Task: estimate the DFT (PBE) result for Cd substituting for In in InAlSb2 in R3m (1 in 7).
Answer: lattice constant a 4.526 Å, lattice constant c 22.33 Å, mean distance from the doped site to its 4 nearest neighbours 2.802 Å and change in volume per atom -0.415 %

Q: What does Stillinger-Weber (force field) give for Cd4Se3S in P-43m?
A: The bulk modulus is 55 GPa.

Q: What does DFT (PBEsol) give for neutral interstitial phosphorus in tetragonal GaPO4 in I-4, no. 82 (30 atoms/cell)?
A: The calculated widest gap near the Fermi level is 2.009 eV and the calculated gap between filled and empty levels is 0.815 eV.
Measurements on undoped GaPO4 (P3121) find a band gap of 7.1 eV.

Q: What does RPBE give for the (001) surface of wulfenite (PbMoO4) in I41/a (9.2 Å film)?
A: The ionization energy is 6.89 eV.